Ba2BeB6O12 (R3m) | r²SCAN | density: 4.07 g/cm3 | formation energy ΔE_cp relative to the most competing phases: 112 meV/atom | cohesive energy of the solid: 6.52 eV/atom
strontium cobalt iron oxide Sr2CoFeO6 (P4/mmm, no. 123) | r²SCAN | formation energy: -2.12 eV/atom
Ti9Sn2B4S5 (P3m1) | PBE | average volume per atom: 13.8 Å³ per atom
UO3 (Cmcm) | r²SCAN | shear modulus: 25 GPa | Young's modulus: 67 GPa
NaLu3CO3 (Pm-3m, no. 221) | r²SCAN | formation energy: -2.54 eV/atom
LiSr4As2Te (I4/mcm) | PBE | largest local moment: 0.03 μ_B | saturation magnetization: 0.04 T | absolute value of the spin polarization at E_F: 59 % | energy of the lowest non-ferromagnetic order relative to the ferromagnetic state: 15 meV per magnetic atom
cesium silver hydride Cs2AgH3 (P2_1/c, no. 14) | r²SCAN | magnetization M: 0.00 μB per atom
Ba-Hg compound Ba2Hg (P4/mmm, no. 123) | r²SCAN | average volume per atom: 45.7 Å³ per atom [measured: Ba2Hg (I4/mmm): volume = 44.66 Å³/atom (diffraction)]
Sb6O13 (Imm2, no. 44) | PBEsol | density: 5.67 g/cm3
CuSO4 (Pnma) | r²SCAN | average volume per atom: 11.4 Å³ per atom [measured: volume = 11.27 Å³/atom (100 K, diffraction)]
silver hafnium iridium telluride AgHf2IrTe4 (Fd-3m, no. 227) | r²SCAN | magnetization M: 0.00 μB per atom
hafnium zirconium sulfide Hf2ZrS6 (P-31m, no. 162) | PBE | density: 4.47 g/cm3 | formation energy ΔE_cp relative to the most competing phases: 0 meV/atom | cohesive energy of the solid: 5.73 eV/atom
Ba3Ir(CN)3 (P63/m) | r²SCAN | magnetization M: 0.00 μB per atom
Na3Mn5Si8O24 (C2/m) | r²SCAN+U+rVV10 | formation energy: -2.71 eV/atom
Lu-Mn-Ga-Sn compound LuMn6GaSn5 (P-6m2, no. 187) | r²SCAN | average volume per atom: 18.7 Å³ per atom
Y2NiPd3In2 (P-4m2) | r²SCAN | magnetization M: 0.00 μB per atom
sodium terbium selenide NaTbSe2 (R-3m, no. 166) | r²SCAN+rVV10 | bulk modulus K: 44 GPa
sodium strontium iron oxide NaSrFe2O6 (Fm-3m, no. 225) | r²SCAN | density: 4.98 g/cm3 | cohesive energy of the solid: 4.74 eV/atom | DOS at E_F: 0.27 per eV per atom
strontium beryllium oxide SrBe3O4 (P-62c, no. 190) | PBEsol | density: 3.67 g/cm3
Rb2SnSb2 (Ibam) | r²SCAN+rVV10 | average volume per atom: 42.6 Å³ per atom
potassium chromium hydride KCr2H7 (Amm2, no. 38) | r²SCAN | magnetization M: 0.00 μB per atom
Hf2CN (Fd-3m) | r²SCAN | average volume per atom: 12.1 Å³ per atom
lead tin sulfide PbSnS2 (R-3m, no. 166) | PBE | formation energy: -0.48 eV/atom
Rb3ZnP2H (Cm, no. 8), start: HSE06 | G₀W₀@HSE06 | minimum direct energy gap E_g from HSE06-based G₀W₀: 2.95 eV | minimum direct gap minus fundamental gap (G0W0 on HSE06): 0.16 eV